compound  symmetry  case  method  remark  calculated Eg (direct) [eV]  measured
Mg2ZnO3  P-3m1  +2% biaxial strain in the (0001) plane  GW (G0W0@PBEsol)  -  5.078  -
LiBiCl4  -  free-standing 2D crystal  HSE06@PBE  -  4.134  -
monoclinic TiSe2O6  P21/c  +3% biaxial strain parallel to (100), zero out-of-plane strain  PBEsol  -  2.403  -
Bi2Se2Te  -  free-standing 2D crystal  HSE06@PBE  -  1.773  -
monoclinic SnGe3Se2Te2  Pm  -  HSE06@PBE  -  0.998  -
orthorhombic La2Se2HI  Pmm2  +2% biaxial strain parallel to (100), zero out-of-plane strain  HSE06@PBE  -  1.383  -
wurtzite zinc telluride  -  -1.5% equibiaxial strain in (0001)  LDA  -  1.138  ZnTe (P63mc): band gap 2.3 eV (nanostructure, micro-photoluminescence of single nanowires at room temperature)
gamma-silicon nitride  Fd-3m  +2.4% equibiaxial strain in (001)  r2SCAN  -  3.522  unstrained Si3N4 (cubic spinel, Fd-3m): band gap 4.8 eV (powder, soft X-ray absorption and emission spectroscopy)
monoclinic MgCd2ZnS4  Pm  -  HSE06@PBE  -  2.755  -
rhombohedral Al2PAs  R3m  -  r2SCAN  -  2.638  -
monoclinic Mg4Bi2BrCl  P2/m  -  r2SCAN  doubtful: the cells may differ in a second way, such as a distortion that only some of them made, so their differences needn't come from the stated change  1.184  -
trigonal GaSbN2  P3m1  under 0.5 GPa  B3LYP  -  1.546  -
Zn3InAlO6  R3m  +1% biaxial strain in the (0001) plane  HSEsol  -  2.979  -
tetragonal NaYGe2O6  P4/mmm  under 4 GPa  HSE06@PBE  -  3.989  -
tetragonal CdZn4Se5  I-4m2  -3% biaxial strain parallel to (100), zero out-of-plane strain  PBE+D3  -  1.170  Cd0.2Zn0.8Se (alloy, zincblende, F-43m): band gap 2.37 eV (film, 300 K, spectroscopic ellipsometry)
monoclinic In3AlAs4  Cm  sheared by +2.25% between the [001] and [010] axes  GW (G0W0@PBE)  -  0.906  -